Crystal; Space group; System; Method; Result; lab value
HfTiGe2O8; I-4; at 4 GPa; hybrid DFT (HSE06); calculated direct band gap 4.409 eV; -
Fr2ScInI6; Fm-3m; -; DD-RSH-CAM; calculated direct band gap 3.595 eV; -
Ra3CaO4; Cmmm; -; HISS+SOC; "calculated direct band gap 3.021 eV; VRH shear modulus G 35.32 GPa; Hill Young's modulus E_H 91.92 GPa; VRH Poisson's ratio 0.301; speed of sound (longitudinal, polycrystalline) 3.977 km/s; transverse acoustic velocity v_T in polycrystalline form 2.121 km/s"; -
GeSi7; R3m; -; PBE0; calculated direct band gap 2.683 eV; -
In2Al2P3As; P3m1; -; hybrid DFT (HSE06); calculated direct band gap 1.810 eV; -
Ca2Ga2Se5; P-3m1; -; GW (G0W0@r2SCAN); calculated direct band gap 1.388 eV; -
SiO2; P6322; +3.38% shear strain between [11-20] and [1-100]; QSGW; calculated direct band gap 10.32 eV; unstrained SiO2 (P42/mnm): optical gap = 8.75 eV (single crystal, 290 K, optical absorption threshold)
KAgPtF6; P312; on the lattice of RbAgPtF6; DD-PBE0; calculated direct band gap 7.268 eV; -